Formula; Symmetry; System; expt.; Method; Remark; Result
IrCu; Pm-3m; -; -; DFT (PBEsol); -; bulk modulus K 270 GPa
Ag3NbS4; P-43m; -; -; DFT (PBEsol); without LO-TO splitting; ω_max(Γ) 388 cm⁻¹
Cs2AgYBr6; Fm-3m; -; -; PBE+SOC; without LO-TO splitting; ω_max(Γ) 178 cm⁻¹
MoWTe4; P-6m2; -; -; DFT (PBEsol); doubtful; hole conductivity effective mass (directional harmonic mean) 0.533 m_0
FeCoB2; Pmc21; -; -; DFT (LDA); -; magnetization M 0.22 μB/atom
Hf3ZrN4; Cmmm; +1.5% biaxial strain in the (001) plane; -; DFT (PBEsol); -; "longest center-to-vertex distance in the N coordination polyhedron 2.321 Å; ε_⊥ (normal to the (001) plane) -1.041 %"
Zn5S3SeTe; R3m; (0001) biaxial strain, ε_∥ = -3.6%, ε_⊥ = 0; -; DFT (PBE); -; "⟨d_NN⟩ 2.353 Å; min. Zn–1NN distance 2.295 Å; longest center-to-vertex distance in the Zn coordination polyhedron 2.610 Å"
Zn4Se3Te; Cm; -; -; DFT (PBEsol); -; mean atomic volume 23.7 Å³/atom
WReS4; P-3m1; -; -; PBE+D3(BJ); -; enthalpy of formation -0.68 eV atom⁻¹
Mg2CdZnO4; P4/mmm; -; -; HSE06@PBE; -; computed E_g^dir 3.881 eV
CdGa2Bi2; Cmmm; on the lattice of CdAl2Bi2; -; DFT (r2SCAN); -; "⟨d_NN⟩ 2.880 Å; average Ga-site bond length (8 nearest neighbors) 3.064 Å"
Sr5Cr5Si6; Cm; -; -; DFT (PBEsol); -; mean atomic volume 23.8 Å³/atom
LiNbO3-type MnSnO3; -; -; -; DFT (PBE); doubtful: it includes the strain energy of another functional's geometry; enthalpy of formation -1.46 eV atom⁻¹
Cs2PdI6; I4/mmm; -1% biaxial strain in the (001) plane; unstrained Cs2PdI6 (I4/mmm): a = 8.987, c = 9.24 Å (single crystal, single-crystal X-ray diffraction); DFT (PBEsol); -; "unit-cell parameter a 8.777 Å; c 8.991 Å; mass per unit volume 5.436 g/cm³; ⟨d_NN⟩ 2.965 Å; min. I–1NN distance 2.626 Å; longest center-to-vertex distance in the I coordination polyhedron 3.037 Å"
LiAg2Bi; Fm-3m; -; -; DFT (LDA); -; average v_F 7.784 10⁵ m/s
VFeSi; F-43m; -; -; PET-OMat-S (machine-learned potential); -; enthalpy of formation -0.33 eV atom⁻¹
As2SeTe2; -; 2D form, fixed Sb2SeTe2 cell; -; PET-OMat-S (machine-learned potential); without LO-TO splitting; ω_max(Γ) 180 cm⁻¹
Cu2HOI; Pnma; -; -; DFT (LDA); -; computed band gap 0.55 eV
CsYCdN2; P-4m2; -; -; PET-MAD-S 1.6 (machine-learned potential); without LO-TO splitting; ω_max(Γ) 409 cm⁻¹
InBi; P4/nmm; +2.4% strain along the [001] axis, no transverse cell relaxation; -; PBEsol+SOC; doubtful; average v_F 4.778 10⁵ m/s
GeSi2O6; C2; ε_[001] = +1.6%, uniaxial; -; MACE-MPA-0 (machine-learned potential); -; mean atomic volume 13.7 Å³/atom
PtCu2Al; P2/m; -; -; DFT (PBEsol); -; mean atomic volume 13.0 Å³/atom
Be12V; I4/mmm; +1% biaxial strain in the (001) plane; -; LDA (VWN); -; "DOS within ~0.4 eV of E_F 0.242 states/eV per atom; spin polarization near the Fermi level 0.21 %; largest local magnetic moment (spin contribution) 0.262 Bohr magnetons"
normal spinel MgGa2O4; -; at 10 GPa; -; HSE06@PBE; -; computed E_g^dir 5.479 eV
Hf2ZrN2; R-3m; -; -; DFT (PBE); -; DOS within ~0.2 eV of E_F 0.370 states/eV per atom
MoSSe; -; sheet, +1.2% uniaxial strain along a shortest lattice vector; -; PET-OMAD-S (machine-learned potential); without LO-TO splitting; ω_max(Γ) 430 cm⁻¹
AlMoN2; P-3m1; on the lattice of CrMoN2; -; DFT (PBEsol); -; "⟨d_NN⟩ 2.039 Å; average Al-site bond length (6 nearest neighbors) 1.991 Å"
Hf2Zr3Ti3N8; P2/m; -3% biaxial strain parallel to (001); -; DFT (PBEsol); -; "DOS within ~0.4 eV of E_F 0.327 states/eV per atom; elastic strain energy 45.82 meV atom⁻¹; average in-plane stress (tensile positive) -24.43 GPa"
BaGe; Cmcm; ε_[100] = +2%, uniaxial; -; PBE+D3(BJ); -; computed band gap 0.00 eV
AlNbCo6; P4/mmm; -; -; DFT (r2SCAN); -; magnetization M 0.71 μB/atom
Ti3Sn; Pm-3m; -; -; DFT (PBEsol); -; "DOS within ~0.2 eV of E_F 1.374 states/eV per atom; average v_F 2.052 10⁵ m/s"
Na3PSe3; P213; -; -; PET-OMAD-S (machine-learned potential); -; lowest ω_opt(Γ) (< 0 if imaginary) 50.51 cm⁻¹